## Mo<sub>2</sub>N<sub>3</sub> in Cmc2<sub>1</sub>
DFT-r2SCAN results
atomic volume: 17.0 Å^3/atom

## Ba<sub>2</sub>Mg(NH<sub>2</sub>)<sub>6</sub> in R-3
DFT-r2SCAN results
atomic volume: 10.1 Å^3/atom

## Bi2PdHfO6 in P21/c
r²SCAN+rVV10 results
atomic volume: 14.3 Å^3/atom

## KRu<sub>4</sub>O<sub>8</sub> in I4/m
DFT-r2SCAN results
atomic volume: 11.8 Å^3/atom
experiment: volume 11.72 Å³/atom (diffraction)

## VC<sub>7</sub>S<sub>2</sub> in P3
DFT-r2SCAN results
atomic volume: 12.5 Å^3/atom

## CaGe<sub>2</sub>Bi<sub>2</sub> in P-1
DFT-r2SCAN results
atomic volume: 28.4 Å^3/atom

## ZnAl<sub>2</sub>TiS<sub>6</sub> in P2/m, no spin
r²SCAN+rVV10 results
atomic volume: 18.4 Å^3/atom

## CdIn<sub>4</sub>C<sub>4</sub>H<sub>10</sub>F<sub>12</sub> in R3m
DFT-r2SCAN results
atomic volume: 11.9 Å^3/atom

## Hf<sub>2</sub>VMn<sub>3</sub> in P6<sub>3</sub>/mmc
DFT-r2SCAN results
atomic volume: 15.6 Å^3/atom

## D023 ZrAl3 in I4/mmm
DFT-r2SCAN results
atomic volume: 17.2 Å^3/atom
experiment: volume 17.26 Å³/atom (diffraction)

## BaCuInF<sub>7</sub> in C2/c
r²SCAN+U results
atomic volume: 14.2 Å^3/atom

## PAt<sub>3</sub>O<sub>4</sub> in P-1
r²SCAN+rVV10 results
atomic volume: 23.3 Å^3/atom

## MgAl2O4 in I-42d
DFT-r2SCAN results
atomic volume: 11.0 Å^3/atom
experiment: MgAl2O4 (Fd-3m): volume 9.87 Å³/atom (diffraction)

## W<sub>3</sub>SiN<sub>6</sub> in P6<sub>3</sub>/mcm
DFT-r2SCAN results
atomic volume: 10.5 Å^3/atom

## K<sub>3</sub>LiMg<sub>2</sub>Mn<sub>2</sub>Zn<sub>7</sub>P<sub>8</sub>Te in Cm
DFT-r2SCAN results
atomic volume: 21.4 Å^3/atom

## Ta2MoN in Pmn21
DFT-r2SCAN results
atomic volume: 14.0 Å^3/atom

## W<sub>2</sub>Fe<sub>8</sub>Si<sub>5</sub> in P4<sub>2</sub>/mnm
DFT-r2SCAN results
atomic volume: 12.1 Å^3/atom

## Ta<sub>2</sub>O<sub>5</sub>(CO<sub>2</sub>) in P-1
r²SCAN+rVV10 results
atomic volume: 12.3 Å^3/atom

## Zn<sub>3</sub>O in Cmcm
DFT-r2SCAN results
atomic volume: 15.0 Å^3/atom

## Y2PtP2S in Immm, no spin
r²SCAN+rVV10 results
atomic volume: 20.6 Å^3/atom

## MgSi in P21/m
DFT-r2SCAN results
atomic volume: 18.9 Å^3/atom

## ThFeSi in P4/nmm
DFT-r2SCAN results
atomic volume: 19.2 Å^3/atom

## Lu<sub>2</sub>Co<sub>3</sub>Ru in P6<sub>3</sub>/mmc, no spin
DFT-r2SCAN results
atomic volume: 14.7 Å^3/atom

## MnPd<sub>8</sub> in I4/mmm
DFT-r2SCAN results
atomic volume: 14.9 Å^3/atom